DFT results

Q: What does MEAM (force field) give for aluminium (Al) [No. 225] (under 12 GPa pressure)?
A: The V/N is 14.7 Å3/atom.
Measurements on Al (Fm-3m) at ambient pressure find a volume of 16.41 Å³/atom (diffraction).

Q: What does PBEsol give for AlCu [No. 194]?
A: The V/N is 13.2 Å3/atom.
In experiments on AlCu (C2/m), the volume is 14.03 Å³/atom (diffraction).